DFT results

Within DFT (r2SCAN), Ca₆SiGeO₂ (#225) is found to have a volume of 20.8 Å³ per atom.
Nb (Fd-3m) was studied in PET-MAD-S 1.6 (machine-learned potential), where its volume equals 18.6 Å³ per atom. When Nb (Im-3m) is measured, the volume is 18.56 Å³/atom (diffraction).
Within PET-OMat-S (machine-learned potential), TaCo2 (Cmmm) is found to have a volume of 12.8 Å³ per atom. Experimentally, TaCo2 (Fd-3m) has a volume of 12.59 Å³/atom (diffraction).
Within SevenNet-l3i5+D3(BJ) (machine-learned potential), stannite Cu₂HgSnSe₄ is found to have a volume of 24.5 Å³ per atom. In experiments on it, the volume is 24.25 Å³/atom (diffraction).